Computed values

Q: What does the study of a defect in DD-RSH-CAM (with r²SCAN+rVV10's lattice and size correction) give for a tellurium vacancy defect (VTe) in AlAgSiTe4 (space group #82)?
A: The DD-RSH-CAM donor ionization energy is 1.44 eV, the defect acceptor ionization energy EA − EV from DD-RSH-CAM is 1.25 eV and the DD-RSH-CAM depth of the deepest anion vacancy defect level, measured from the nearer of the VBM and CBM is 0.74 eV.

Q: What does r2SCAN give for a neutral Fe vacancy in FeIr2 (space group Immm)?
A: The change in net magnetic moment per vacancy is -2.06 Bohr magnetons.

Q: What does r2SCAN give for GeO5Se (space group #15)?
A: The calculated electronic band gap is 2.8 eV.

Q: What does r2SCAN give for Ni3Fe5 (space group #123)?
A: The atomic volume is 11 Å³ per atom.

Q: What does r²SCAN+rVV10 give for Tl2VO8As (space group #38) (remark: no self-trapped carrier was found)?
A: The self-trapping energy of the electron polaron is 0.00 eV.

Task: estimate the r2SCAN result for RuSrO4 (space group #174).
Answer: largest local moment 0.80 Bohr magnetons, μ_0M_s 0.00 T and lowest energy among non-FM spin configurations, referenced to FM -93 meV per magnetic atom

Q: What does HSE06 give for In2SeS2 (space group #164)?
A: The calculated electronic band gap is 1.0 eV.

Task: estimate the r2SCAN result for Mo3NbB4 (space group #8).
Answer: ρ 8.34 g/cm^3, E_compound − E_competing phases 6 meV per atom, cohesive energy (E_coh) 6.61 eV atom⁻¹ and DOS at the Fermi level 0.41 per eV per atom

Q: What does r²SCAN+U give for Ru2Ca2O7 (space group #227)?
A: The ρ is 4.93 g/cm^3 and the E_compound − E_competing phases is 15 meV per atom.

Q: What does r2SCAN give for OsNbTi4 (0 1 0) (space group #12)?
A: The work function is 4.3 eV.

Task: estimate the HSE06, as a correction to r²SCAN+rVV10 result for Sc2AgNaO4 (10-10) (space group #194).
Answer: HSE06 ionization potential 6.23 eV and electron affinity χ calculated with HSE06 2.02 eV

Task: estimate the HSE06 result for Ga2Ni3Ge3O12 (space group #12).
Answer: net magnetization 0.0 μB/atom

Task: estimate the HSE06 result for TaNa3Se4 (space group #217).
Answer: calculated direct gap Eg^dir 2.40 eV

Q: What does a search for hops corrected in HSE06 (with a learned potential, which alone relaxed some or all structures) give for orthorhombic TiCaO3 (space group #62) (ion: O, by: vacancy, directions: 1) (remark: here with no correction for the supercell's size)?
A: The O vacancy migration barrier along the lowest-energy path (HSE06) is 0.38 eV.

Q: What does r2SCAN give for Ni3Ge2 (space group #62)?
A: The shear modulus of elasticity is 73 GPa and the modulus of elasticity in tension is 193 GPa.

Q: What does r2SCAN give for IrRu3HTe8 (space group #2) (NM calculation)?
A: The formation enthalpy is -0.2 eV atom⁻¹.

Q: What does r2SCAN give for tetragonal DyOCl (remark: 4f moments left out)?
A: The net magnetization is 0.0 μB/atom.
In the lab, it shows a saturation moment per atom of 3.067 μB (tetragonal PbFCl-type, single crystal, in a saturating field, along a, 2 K, magnetometry).

Q: What does r2SCAN give for θ-Al2Cu (2 1 1)?
A: The work function is 4.2 eV.

Task: estimate the r²SCAN+rVV10 result for Tl2CaCdF6 (space group Pmma).
Answer: atomic volume 17 Å³ per atom

Q: What does HSE06 give for SnAu2BaSe4 (space group #50)?
A: The calculated electronic band gap is 2.0 eV.

Q: What does r2SCAN give for NaSr3SnSe3 (space group I-43m)?
A: The incompressibility is 36 GPa.

Q: What does r2SCAN give for Zr5Al13Ge2 (space group I-4)?
A: The incompressibility is 110 GPa.

Task: estimate the r2SCAN result for TaZr3C4 (space group #12).
Answer: shear modulus of elasticity 196 GPa and modulus of elasticity in tension 469 GPa

Q: What does r2SCAN give for AgThSbO (space group #129)?
A: The formation enthalpy is -1.9 eV atom⁻¹.

Q: What does r2SCAN give for ordered Ga0.5Al0.5GeTe0.25Se0.75 (space group #160)?
A: The net magnetization is 0.0 μB/atom.

Q: What does r2SCAN give for the (111) surface of BaMgSb (space group P4/nmm)?
A: The work function is 2.9 eV.

Q: What does r2SCAN give for the (12-32) surface of Sc2MoAl3 (space group R-3m)?
A: The E_surf is 1.9 J m⁻².

Task: estimate the r2SCAN result for HfCeCaPN5 (0 1 1) (space group #69).
Answer: E_surf 1.2 J m⁻²

Q: What does r2SCAN give for Al11Zn10Cu2Pd24Ta (space group #164)?
A: The r²SCAN ΔE_ads(H) is -0.44 eV, the r²SCAN ΔE_ads(N) is -1.04 eV and the r2SCAN adsorption energy of H relative to that of N is 0.59 eV.

Task: estimate the G0W0 with spin-orbit coupling result for Sc2Au4PtMgO8 (space group #12).
Answer: calculated electronic band gap 1.8 eV

Task: estimate the r²SCAN+U result for CoCuO2 (space group #131).
Answer: atomic volume 11 Å³ per atom
Measurements on CoCuO2 (R-3m) find a volume of 10.05 Å³/atom (diffraction).

Task: estimate the r²SCAN+rVV10 result for ZrMo2O8 (space group C2).
Answer: incompressibility 74 GPa
In the lab, ZrMo2O8 (ε) shows a bulk modulus of 74 GPa.